Computed values

GaSc3 [Pm-3m, #221] / PBE / crystal density 4.01 g/cm^3 / crystal binding energy relative to isolated atoms 4.07 eV per atom / Fermi-level density of states 1.23 per eV per atom
gamma-titanium monohydride [P42/mmc, #131] / PBE / total magnetic moment per atom 0.00 μB per atom
Sr2ZnO2I2 [Cmce] / HSE06 / calculated direct band gap 3.66 eV
Au2PtPd [R-3m, #166] / r2SCAN / G 48 GPa / E-modulus 132 GPa
Li4PdBr2 [R-3m] / optB86b-vdW / ΔHf -0.90 eV per atom
Mn2OSe [P-4m2] / HSE06 / calculated E_gap 1.25 eV
Li4PtCdGe2 [R3m] / r2SCAN / total magnetic moment per atom 0.00 μB per atom
AgKCsF6 [Cm, #8] / r2SCAN / ΔHf -2.00 eV per atom
TaCe3O4Cl6 [P63/m, #176] / r²SCAN+rVV10 (remark: the magnetic order is undecided) / total magnetic moment per atom 0.00 μB per atom
Pt4Ni5V3 [I-4m2, #119] / r2SCAN / ΔHf -0.40 eV per atom
AlNaS2 [R-3m, #166] / PBEsol / PBEsol orientation-averaged coefficient of linear thermal expansion α at 300 K in the full quasiharmonic approximation 17.8 ppm/K / degree of compensation of positive thermal expansion by NTE modes at T = 300 K, calculated with PBEsol 0.0 %
silicon [P6122, #178] / HSE06 / calculated E_gap 2.06 eV; vs experimental value: Si (adamantine, Fd-3m): band gap 1.12 eV (300 K)
zinc metaarsenite [P42/mbc, #135] / r2SCAN / crystal density 4.64 g/cm^3 / energy above the convex hull of competing phases 20 meV atom⁻¹ / crystal binding energy relative to isolated atoms 4.04 eV per atom; vs experimental value: ZnAs2O4 (leiteite, P21/c): density 4.62 g/cm³ (single crystal)
reidite (ZrSiO4) [I41/a] / HSE06 / calculated direct band gap 6.08 eV
Ca3SiI2 [P-3m1, #164] / HSE06 / calculated E_gap 0.00 eV
sodium gadolinium sulfide [R-3m, #166] / PBE / total magnetic moment per atom 0.00 μB per atom; vs experimental value: saturation moment per atom 1.8 μB (powder, 0.5 K, SQUID magnetometry)
Be2ThC2 [P-3m1, #164] / HSE06 / calculated E_gap 0.83 eV
Li3CuMn2Te4 [P-42m] / r2SCAN / transport spin polarization for the optimal current direction 0.0 % / max. AM spin splitting 0.00 eV / avg. altermagnetic splitting ΔE_avg 0.000 eV / stabilization energy of the best altermagnetic state over the best non-altermagnetic state -1.6 meV per magnetic atom
BeBaSi [P63/mmc, #194], compare: mixture / PBEsol against the same mixture / PBEsol decomposition energy ΔE_decomp (compound minus competing-phase mixture) 143 meV atom⁻¹
mercurous chloride [Cmcm, #63] / HSE06 / calculated direct band gap 4.01 eV
FeHg3F6 [R-3, #148] / r²SCAN+U / crystal density 6.91 g/cm^3 / energy above the convex hull of competing phases 97 meV atom⁻¹
(311) C15 V2Hf surface [Fd-3m, #227] / r2SCAN / specific surface energy 2.01 J m⁻²
SrPdO3 [Cmcm] / PBE / volume per atom 12.6 Å^3/atom
β-sodium manganese dioxide / r2SCAN / maximum on-site magnetic moment 3.20 μ_B / μ_0M_s 0.00 T / energy gain of the FM state over the most stable alternative spin configuration -108 meV per magnetic atom; vs experimental value: NaMnO2 (C2/m): ordered moment 2.92 μB (for Mn, neutron powder diffraction)